DFT results

crystal  symmetry  system  method  remark  result  lab value
Sn2SbVO6  Pmm2  on the lattice of Sn2SbNbO6  DFT (PBEsol)  -  density of states N(E) averaged over approximately E_F ± 0.2 eV 0.275 states/eV per atom; electron spin polarization in an energy window around E_F 75.01 %; highest spin moment of any atom 0.476 μ_B  -
Li₂NaBi  Fm-3m  at the lattice parameters of Li₂AgBi  DFT (PBE)  -  calculated minimum direct band gap 0.880 eV  -
bismuth telluride  R-3m  -  DFT-LDA  without LO-TO splitting  highest-frequency Γ mode without LO–TO splitting 141 cm^-1  highest zone-centre phonon = 138.7 cm⁻¹ (rhombohedral tetradymite-type, single crystal, 15 K, polarized Raman)
AuCuSn₈  C222  -  r2SCAN meta-GGA  -  volume 24.6 A^3/atom  -
ZrRh  Pm-3m  at 4 GPa  DFT (PBE)  -  volume 17.5 A^3/atom  ZrRh (Pm-3m) at ambient pressure: volume = 17.89 Å³/atom (diffraction)
Re₃C  Cmcm  -  r2SCAN meta-GGA  -  volumetric mass density 19.25 g cm⁻³; mean nearest-neighbour distance 2.157 Å; lattice parameter along the a axis 2.793 Å; length of lattice vector b 9.270 Å; c lattice constant 7.604 Å; average distance from the C site to its 6 nearest neighbors 2.158 Å  -
titanium orthosilicate  Cmmm  under biaxial strain of -1% in the (001) plane  rigid-ion Morse (force field)  -  volume 9.3 A^3/atom  -
TaTiSi2  Cmmm  -  DFT-LDA  -  density of states N(E) averaged over approximately E_F ± 0.2 eV 0.517 states/eV per atom; mean Fermi velocity ⟨v_F⟩ 4.512 10⁵ m/s  -
ordered W₀.₅Mo₀.₅N  P3m1  at 2 GPa  DFT (PBEsol)  -  density of states N(E) averaged over approximately E_F ± 0.2 eV 0.335 states/eV per atom  -
Pb₃ZrTi₂O₉  Cmm2  -  PET-OMAD-S (machine-learned potential)  doubtful: it relaxed to a cell whose proportions differ from the given one's by over 8%; without LO-TO splitting  highest-frequency Γ mode without LO–TO splitting 730 cm^-1  -
ordered Hf₀.₂₅Ti₀.₇₅O₂  C222  under biaxial strain of +3% in the (010) plane  DFT (PBEsol)  doubtful  strain energy 18.65 meV per atom  -
Zr₂WTiO₈  Pm  -  LDA+U  -  magnetization M 0.00 μ_B/atom  -
IrPdNi₆Si₈  Pm  -  MACE-MPA-0 (machine-learned potential)  -  lowest optical phonon frequency at Γ (imaginary shown as negative) 80.31 cm^-1  -
Pb3ZrHf2O9  P4/mmm  at 10 GPa  PET-MAD-S 1.6 (machine-learned potential)  -  volume 13.5 A^3/atom  -
InAlS₃  P6₃/mmc  -  DFT-LDA  without LO-TO splitting  highest-frequency Γ mode without LO–TO splitting 457 cm^-1  -
Mg3ZnO4  P-3m1  P-3m1 order with 25% unlike pairs  SevenNet-l3i5+D3(BJ) (machine-learned potential)  -  volume 11.2 A^3/atom  -